Simulation summary

With LDA, we obtain for ZrCl4 in P2/c a cell volume per atom of 24.8 A^3/atom. As measured, it has a volume of 27.82 Å³/atom (diffraction).
Calculations on WMoS4 in Pm ((001) in-plane biaxial strain of -0.5%) with PET-OMAD-S+D3(BJ) (machine-learned potential) yield a cell volume per atom of 16.2 A^3/atom.
With vdW-DF-cx, we obtain for FeMo in Pm-3m a cell volume per atom of 13.1 A^3/atom.
Calculations on YVSe4 in P3m1 with PBE+D3(BJ) (remark: doubtful) yield a cell volume per atom of 22.7 A^3/atom.
Calculations on AgGaSeTe in P3m1 (uniaxial strain ∥ [0001]: -2.4%) with GGA-PBEsol yield a cell volume per atom of 21.9 A^3/atom.
With PET-OMat-S+D3(BJ) (machine-learned potential), we obtain for Ru4Ge3Si in R3 ((0001) in-plane biaxial strain of -2%) a cell volume per atom of 13.4 A^3/atom.
Calculations on InGaAl2P4 in Pm (uniaxial strain ∥ [010]: -1.5%) with PET-MAD-S 1.6 (machine-learned potential) yield a cell volume per atom of 21.5 A^3/atom.
With rigid-ion Morse (force field), we obtain for Ca2SnO4 in Pbam (-1% uniaxial strain along [001]) a cell volume per atom of 13.1 A^3/atom. As measured, unstrained Ca2SnO4 (Pbam) has a volume of 13.02 Å³/atom (diffraction).
Calculations on CuGaSTe in R3m (uniaxial strain ∥ [0001]: -1%) with PET-MAD-S 1.6 (machine-learned potential) yield a cell volume per atom of 22.7 A^3/atom.
Calculations on MgGe3Zn2O6 in P3m1 with r²SCAN+rVV10 yield a cell volume per atom of 14.7 A^3/atom.
With r²SCAN, we obtain for HfTiN2 in P4/nmm a cell volume per atom of 10.7 A^3/atom.
With GGA-PBE, we obtain for RbGeI3 in P2_1/m a cell volume per atom of 46.3 A^3/atom. In experiments on RbGeI3 (Pm-3m), the volume is 43.07 Å³/atom (diffraction).
Calculations on La2HgSnO6 in P4/mmm with GGA-PBEsol yield a cell volume per atom of 14.6 A^3/atom.
With GGA-PBE, we obtain for ZrWGe2 in P-6m2 a cell volume per atom of 18.8 A^3/atom.
With GGA-PBEsol, we obtain for RhPt3Al6 in P3m1 a cell volume per atom of 15.7 A^3/atom.
With TPSS, we obtain for Cu2AlGaO4 in P-3m1 a cell volume per atom of 10.6 A^3/atom.